| formula | symmetry | system | method | remark | V/N [Å^3/atom] | lab value |
|---|---|---|---|---|---|---|
| BrFSn | C2/m, #12 | pressurized to 6 GPa | rVV10 | - | 20.0 | - |
| Mg3Zn3S4Te2 | P3m1 | - | r²SCAN | - | 24.2 | - |
| ordered InAs0.75Sb0.25 | Pmm2, #25 | - | r2SCAN+SOC | - | 30.1 | - |
| MgSe2TeZn2 | Imm2, #44 | - | r2SCAN+rVV10 | - | 25.5 | - |
| ordered Si1.5Ge0.5C3 | Cm, #8 | +1.5% isotropic strain within the (100) plane | PET-MAD-S 1.6 (machine-learned potential) | - | 10.3 | - |
| tetragonal HfO2 | - | pressurized to 2.5 GPa | GGA-PBEsol | - | 10.7 | HfO2 (P21/c) at ambient pressure: volume 11.53 Å³/atom (diffraction) |
| AlAsGa2Sb2 | P3m1, #156 | +2.25% [0001] uniaxial strain | LDA | - | 26.6 | - |
| SrHfO3 | R-3c | - | TPSS | - | 13.8 | - |
| K2Na2SeTe | P4mm, #99 | - | HSE06 | - | 32.1 | - |
| Cu4InSn | F-43m, #216 | - | optB88-vdW | - | 15.8 | - |
| AlB3N4 | Cm | +1.6% uniaxial strain along [100] | GFN1-xTB (tight binding) | doubtful: it relaxed to a cell whose proportions differ from the given one's by over 8% | 9.6 | - |
| AlGaPSb | P-4m2, #115 | - | PET-MAD-S 1.6+D3(BJ) (machine-learned potential) | - | 24.1 | - |
| RbLiI2O6 | Pm | - | r²SCAN | - | 19.6 | - |
| In4GaP5 | I-4 | -1.5% uniaxial strain along [100] | LDA | - | 23.6 | - |
| Au2CuSn | R3m | -1% biaxial strain in the (10-10) plane | r²SCAN | - | 18.9 | - |
| As3B3GaP | Cm, #8 | - | GFN1-xTB (tight binding) | - | 15.2 | - |